{"compound": "MgMoF6", "space_group": "R-3", "method": "r2SCAN+U", "remark": "the magnetic order is undecided", "net moment [μB per atom]": 0.25}
{"compound": "Ta2WH3", "space_group": "Cccm", "method": "r2SCAN meta-GGA", "density [g/cm³]": 15.38, "energy above competing phases [meV/atom]": 149, "cohesive energy [eV/atom]": 5.15, "states at Fermi level [per eV per atom]": 0.36}
{"compound": "molybdenum tetraboride", "space_group": "P63/mmc", "method": "r2SCAN meta-GGA", "density [g/cm³]": 5.62, "cohesive energy [eV/atom]": 6.34, "states at Fermi level [per eV per atom]": 0.116, "measured": "density 6.176 g/cm³"}
{"compound": "tetragonal lanthanum orthovanadate", "space_group": "I41/amd", "method": "r2SCAN meta-GGA", "electronic permittivity": 3.91, "lowest optical vibration at Γ [cm⁻¹]": 84, "highest vibration at Γ, with the longitudinal shift [cm⁻¹]": 942}
{"compound": "BiInTeSe2", "space_group": "R3m", "method": "HSE06+D3", "net moment [μB per atom]": 0.00}
{"compound": "sulfate of potash", "space_group": "Pnma", "method": "r2SCAN meta-GGA", "volume [Å³ per atom]": 15.3, "measured": "volume 15.22 Å³/atom (100 K, diffraction)"}
{"compound": "Ba2HfPoO6", "space_group": "R-3", "method": "r2SCAN meta-GGA", "density [g/cm³]": 7.99, "energy above competing phases [meV/atom]": 20, "cohesive energy [eV/atom]": 5.75}
{"compound": "Hg3SbS4Cl", "space_group": "P63mc", "method": "DD-RSH-CAM with spin-orbit coupling", "calculated band gap [eV]": 2.49}
{"compound": "La3Ge2BrCl2", "space_group": "C2/m", "system": "non-spin-polarized", "method": "r2SCAN+rVV10", "density [g/cm³]": 5.20, "cohesive energy [eV/atom]": 4.94, "states at Fermi level [per eV per atom]": 0.304}
{"compound": "InGa2AlSe4", "space_group": "P3m1", "method": "rev-vdW-DF2", "density [g/cm³]": 4.73, "energy above competing phases [meV/atom]": 68}
{"compound": "HoPd5Ge", "space_group": "P4/mmm", "method": "PBEsol, at 300 K with vibrations", "volume at 300 K with vibrations by PBEsol [Å³ per atom]": 16.62}
{"compound": "sodium hexafluoroarsenate(V)", "space_group": "P1", "method": "r2SCAN meta-GGA", "energy of formation [eV per atom]": -2.54}
{"compound": "BaPt2Al2", "space_group": "I4/mmm", "method": "r2SCAN meta-GGA", "share of sunlight that a flat surface absorbs [%]": 33, "plasmonic quality −ε1/ε2 at 633 nm": 1.03, "reflectance at 633 nm [%]": 73, "transmittance of daylight through a film 10 nm thick [%]": 33}
{"compound": "Zr5Ti9S28", "space_group": "C2/m", "method": "r2SCAN+rVV10", "density [g/cm³]": 3.41, "energy above competing phases [meV/atom]": 16, "cohesive energy [eV/atom]": 5.42}
{"compound": "CsCo2TaS6", "space_group": "P-31m", "method": "HSE06 hybrid DFT", "calculated band gap [eV]": 1.61}
{"compound": "Ca4Pd7Ge6", "space_group": "I4/mmm", "method": "r2SCAN meta-GGA", "volume [Å³ per atom]": 19.2}
{"compound": "Mg6PdPt", "space_group": "P4/mmm", "method": "r2SCAN meta-GGA", "volume [Å³ per atom]": 17.6}
{"compound": "NaLaO2", "space_group": "I41/amd", "method": "HSE06 hybrid DFT", "net moment [μB per atom]": 0.00}
{"compound": "CuAlTeSe", "space_group": "Pmm2", "system": "temperature: 300, carriers: holes, doping: 19", "method": "r2SCAN meta-GGA", "mobility of holes at 300 K by AMSET along the second-best axis [cm²/(V s)]": 66, "share of polar phonons in the pure crystal's scattering of holes at 300 K [%]": 92, "mobility with 10¹⁹ holes per cm³ at 300 K by AMSET [cm²/(V s)]": 75, "conductivity with 10¹⁹ holes per cm³ at 300 K by AMSET [S/cm]": 120, "peak figure of merit with holes at 300 K for an assumed lattice": 0.41, "holes' deformation potential [eV]": 2.1}
{"compound": "gold monoiodide", "space_group": "P42/ncm", "method": "r2SCAN+rVV10", "density [g/cm³]": 8.43, "energy above competing phases [meV/atom]": 4, "cohesive energy [eV/atom]": 2.66, "measured": "density 8.25 g/cm³ (293 K, pycnometry), cohesive energy 2.6 eV per atom (heats of formation)"}
{"compound": "CaIn4P4", "space_group": "P-3m1", "method": "r2SCAN meta-GGA", "density [g/cm³]": 4.54, "energy above competing phases [meV/atom]": 34, "cohesive energy [eV/atom]": 3.37}
{"compound": "BaO", "space_group": "F-43m", "method": "r2SCAN meta-GGA", "density [g/cm³]": 4.90, "energy above competing phases [meV/atom]": 95, "cohesive energy [eV/atom]": 5.10, "measured": "BaO (Fm-3m): cohesive energy 984 kJ/mol (heats of formation); BaO (rock salt, Fm-3m): density 5.992 g/cm³ (298 K, X-ray density)"}
{"compound": "NaGeNbO5", "space_group": "P21/c", "method": "r2SCAN+rVV10", "volume [Å³ per atom]": 12.7, "measured": "volume 12.87 Å³/atom (diffraction)"}
{"compound": "AlB2P3O12", "space_group": "Cc", "method": "r2SCAN+rVV10", "volume [Å³ per atom]": 14.2}